First-principles data

Crystal & Space group & Case & Method & Remark & Result & observed \\
\hline
ordered CsCl0.5I0.5 & R-3m & - & MACE-MPA-0 (machine-learned potential) & - & Voigt–Reuss–Hill shear modulus 2.81 GPa; Young's modulus E in the Hill approximation 7.50 GPa; C11 11.98 GPa; C12 5.35 GPa; C13 6.24 GPa; C33 9.01 GPa & - \\
CaCl2 & Pnnm & on the lattice of CaBr2 & GGA-PBEsol & - & lowest optical phonon frequency at Γ (imaginary shown as negative) 49.84 cm-1; ε∞ (isotropic average) 2.664; isotropically averaged refractive index n(λ → ∞) 1.632 & unstrained CaCl2 (Pnnm): refractive index = 1.52 (at 589 nm, 298 K) \\
Cu3PSe4 & Pmn21 & +0.5% biaxial strain in the (100) plane & r2SCAN meta-GGA & - & strain-induced change in total energy 0.346 meV/atom; avg. in-plane stress (+ = tension) 0.650 GPa & - \\
NiCO3 & R-3c & - & MS2 & - & maximum site-projected spin moment 1.688 μB & ordered moment = 1.9 μB (for Ni, at 4.5 K, by neutron diffraction, on a powder) \\
ordered AgGa0.5Al0.5O2 & P-6m2 & +1.6% biaxial strain in the (10-10) plane & PET-OMat-S (machine-learned potential) & - & strain-induced change in total energy 6.238 meV/atom; avg. in-plane stress (+ = tension) 5.077 GPa & - \\
BaH2GeO4 & I-42d & on the lattice of SrH2GeO4 & vdW-DF-cx & doubtful & hole conductivity effective mass (directional harmonic mean) 3.562 mₑ & - \\
CoPt2NiSi4 & Pm & - & MACE-MPA-0 (machine-learned potential) & - & volume per atom 13.6 Å^3/atom & - \\
ordered Cd0.75Hg0.25Te & Pm & - & HSE06@PBE & - & calculated energy band gap 0.87 eV & Cd0.75Hg0.25Te (alloy, F-43m): optical gap = 1.03 eV (film, electrodeposited, annealed at 300 C, optical absorption) \\
YScAl2O6 & P-3m1 & -2.4% biaxial strain in the (10-10) plane & r2SCAN meta-GGA & - & strain-induced change in total energy 13.40 meV/atom; avg. in-plane stress (+ = tension) -8.010 GPa & - \\
ordered Au2Sb0.25As0.75 & Amm2 & - & GGA-PBE & - & N(E) within ~0.4 eV of EF 0.419 states/eV per atom & - \\
ordered Si0.5Ge0.5 & P63/mmc & - & GGA-PBE & - & N(E) within ~0.2 eV of EF 0.371 states/eV per atom; Voigt–Reuss–Hill shear modulus 26.68 GPa; Young's modulus E in the Hill approximation 71.21 GPa; E − E(Pmma) 331.7 meV/atom; ν_VRH 0.334; aggregate compressional wave velocity VP 4.849 km s⁻¹ & - \\
K2NiAlF7 & Imma & - & PBE+U & - & volume per atom 14.0 Å^3/atom & - \\
MgTiCo6C2 & P4/mmm & +2% uniaxial strain along [100] & GGA-PBE & doubtful: the average over energy may be far from the value at the Fermi level itself, and can even change the other way & N(E) within ~0.2 eV of EF 0.448 states/eV per atom & - \\
SnCdGe2P4 & Cm & - & GGA-PBEsol & - & density ρ 4.758 g/cm^3; mean nearest-neighbour distance 2.445 Å; cell length a 11.86 Å; unit cell dimension b 5.455 Å; c 6.309 Å; lattice parameter β (conventional cell) 121.2 ° & - \\
MgPb3O4 & I4mm & +1.5% biaxial strain in the (001) plane & rev-vdW-DF2 & - & strain-induced change in total energy 3.104 meV/atom; avg. in-plane stress (+ = tension) 1.704 GPa & - \\
Sc2InN3 & Immm & +1.2% biaxial strain in the (001) plane & PET-OMAD-S (machine-learned potential) & - & lowest optical phonon frequency at Γ (imaginary shown as negative) 140.1 cm-1 & - \\